C40 NbSi₂ (space group P6₂22, hexagonal) / DFT (r2SCAN) / plasma energy: 3.44 eV / rms band velocity at the Fermi level: 4.46 ×10⁵ m/s / electrical resistivity times electron MFP: 20.2 ×10⁻¹⁶ Ω m² / ω_p,min: 3.10 eV / maximum plasma frequency: 4.02 eV / best-axis ρλ: 19.9 ×10⁻¹⁶ Ω m² [expt.: plasma energy = 2.3 eV (Drude fit to optical constants)]
YIrBi (space group P-62m) / DFT (r2SCAN) / plasma energy: 2.25 eV / rms band velocity at the Fermi level: 2.76 ×10⁵ m/s / electrical resistivity times electron MFP: 33.0 ×10⁻¹⁶ Ω m² / ω_p,min: 1.67 eV / maximum plasma frequency: 3.09 eV / best-axis ρλ: 18.2 ×10⁻¹⁶ Ω m²